First-principles data

HSE06 run on tetragonal Cs2AlF5 (P4/mmm) finished: cell length a = 6.635 Å, c-axis length = 3.857 Å, ρ = 3.793 g/cm³, ⟨dNN⟩ = 2.133 Å
r2SCAN run on Sn2Si2CGe3 (Amm2), at 4 GPa finished: cell length a = 3.786 Å, b = 7.825 Å, c-axis length = 11.09 Å, ρ = 5.291 g/cm³, ⟨dNN⟩ = 2.248 Å, d_min(Ge–first shell) = 2.310 Å
HSE06 run on rhombohedral AuIrS2 (R-3m), under uniaxial strain of +2% in the [0001] direction finished: cell length a = 3.565 Å, c-axis length = 21.08 Å, ρ = 9.731 g/cm³, ⟨dNN⟩ = 2.345 Å, d_min(Au–first shell) = 2.337 Å, longest Au–X distance (X = first-shell neighbor) = 2.337 Å
HSE06 run on Sr2Mn2OTe2F2 (I4/mmm), -1.5% uniaxial strain along [110] finished: cell length a = 4.203 Å, c-axis length = 20.70 Å, ρ = 5.397 g/cm³, ⟨dNN⟩ = 2.478 Å, d_min(O–first shell) = 2.102 Å, longest O–X distance (X = first-shell neighbor) = 2.102 Å
r2SCAN run on trigonal Ga2PAs (P3m1), (0001) biaxial strain, ε = +0.5% finished: cell length a = 3.936 Å, c-axis length = 6.451 Å, ρ = 4.708 g/cm³, ⟨dNN⟩ = 2.392 Å, d_min(P–first shell) = 2.372 Å, longest P–X distance (X = first-shell neighbor) = 2.396 Å
HSE06 run on cubic Rb2LiScF6 (Fm-3m) finished: cell length a = 8.387 Å, ρ = 3.792 g/cm³, ⟨dNN⟩ = 2.232 Å
r2SCAN run on orthorhombic MgHfAg4 (Cmmm) finished: cell length a = 4.904 Å, b = 8.906 Å, c-axis length = 4.934 Å, ρ = 9.776 g/cm³, ⟨dNN⟩ = 2.864 Å, average distance from Hf to its 10 nearest neighbors = 2.890 Å
r2SCAN run on rhombohedral LaFeO3, (0001) biaxial strain, ε = +2.4% finished: cell length a = 5.746 Å, c-axis length = 13.22 Å, ρ = 6.396 g/cm³, ⟨dNN⟩ = 2.118 Å, d_min(Fe–first shell) = 2.041 Å, longest Fe–X distance (X = first-shell neighbor) = 2.041 Å; vs lab value: unstrained LaFeO3 (orthorhombic perovskite, Pbnm setting, Pnma): density 6.656 g/cm³ (X-ray density)
HSE06 run on monoclinic GaAlSe3 (Cc) finished: cell length a = 11.87 Å, b = 6.803 Å, c-axis length = 7.390 Å, ρ = 4.331 g/cm³, ⟨dNN⟩ = 2.370 Å, angle β between the conventional lattice vectors a and c = 121.0 degrees
r2SCAN run on Sr2ZnO3 (Pnma), +1% biaxial strain in the (100) plane finished: cell length a = 7.162 Å, b = 3.520 Å, c-axis length = 14.06 Å, ρ = 5.409 g/cm³, ⟨dNN⟩ = 2.166 Å, d_min(O–first shell) = 1.957 Å
r2SCAN run on InGaSb2 (P3m1) finished: cell length a = 4.471 Å, c-axis length = 7.399 Å, ρ = 5.548 g/cm³, ⟨dNN⟩ = 2.709 Å, average distance from Ga to its 4 nearest neighbors = 2.703 Å
HSE06 run on PbSe2 (Pnnm) finished: cell length a = 5.709 Å, b = 7.371 Å, c-axis length = 4.598 Å, ρ = 6.268 g/cm³, ⟨dNN⟩ = 2.595 Å
HSE06+D3 run on epsilon-InSe (P-6m2) finished: cell length a = 4.029 Å, c-axis length = 17.11 Å, ρ = 5.352 g/cm³, ⟨dNN⟩ = 2.640 Å, d_min(Se–first shell) = 2.639 Å, longest Se–X distance (X = first-shell neighbor) = 2.640 Å; vs lab value: a = 4.005, c = 16.64 Å (X-ray diffraction); InSe (rhombohedral, R3m): density 5.53 g/cm³
r2SCAN run on tetragonal MgCdTe2 (P-4m2), (001) biaxial strain, ε = +3% finished: cell length a = 4.750 Å, c-axis length = 6.207 Å, ρ = 4.648 g/cm³, ⟨dNN⟩ = 2.825 Å, d_min(Cd–first shell) = 2.861 Å, longest Cd–X distance (X = first-shell neighbor) = 2.861 Å
r2SCAN run on orthorhombic TiMoSi4C6 (Pmm2) finished: cell length a = 3.133 Å, b = 3.137 Å, c-axis length = 13.69 Å, ρ = 4.052 g/cm³, ⟨dNN⟩ = 1.915 Å
PBEsol run on monoclinic double perovskite Sr2CrSbO6 (C2/m) finished: cell length a = 9.606 Å, b = 5.539 Å, c-axis length = 5.602 Å, ρ = 6.098 g/cm³, ⟨dNN⟩ = 2.082 Å, angle β between the conventional lattice vectors a and c = 125.6 degrees; vs lab value: b = 5.578 Å (295 K, X-ray and neutron powder diffraction, on the paper's own axes)
PBEsol run on rhombohedral Y2SeS (R3m) finished: cell length a = 3.852 Å, c-axis length = 20.41 Å, ρ = 5.486 g/cm³, ⟨dNN⟩ = 2.740 Å
r2SCAN run on rhombohedral AlB4P3As2 (R3m), at 6 gigapascals finished: cell length a = 3.344 Å, c-axis length = 41.90 Å, ρ = 3.842 g/cm³, ⟨dNN⟩ = 1.997 Å
PBEsol run on monoclinic Ga5P3As2 (Cm), at 1 gigapascals finished: cell length a = 12.90 Å, b = 3.891 Å, c-axis length = 9.528 Å, ρ = 4.717 g/cm³, ⟨dNN⟩ = 2.362 Å, d_min(P–first shell) = 2.341 Å
HSE06 run on rhombohedral Mg2Pb3S3Se2 (R-3m) finished: cell length a = 4.054 Å, c-axis length = 50.65 Å, ρ = 6.388 g/cm³, ⟨dNN⟩ = 2.820 Å
rev-vdW-DF2 run on monoclinic AlBN2 (Cm), (010) biaxial strain, ε = +0.5% finished: cell length a = 11.39 Å, b = 2.672 Å, c-axis length = 4.934 Å, ρ = 3.086 g/cm³, ⟨dNN⟩ = 1.595 Å, d_min(Al–first shell) = 1.872 Å
r2SCAN run on tetragonal Y2RuNi (P4/mmm) finished: cell length a = 3.408 Å, c-axis length = 6.668 Å, ρ = 7.239 g/cm³, ⟨dNN⟩ = 2.929 Å
r2SCAN run on Mg4IrCu (I422) finished: cell length a = 6.335 Å, c-axis length = 5.375 Å, ρ = 5.435 g/cm³, ⟨dNN⟩ = 2.690 Å
r2SCAN run on tetragonal SrCuPtGe2 (I-4m2) finished: cell length a = 4.321 Å, c-axis length = 10.33 Å, ρ = 8.463 g/cm³, ⟨dNN⟩ = 2.664 Å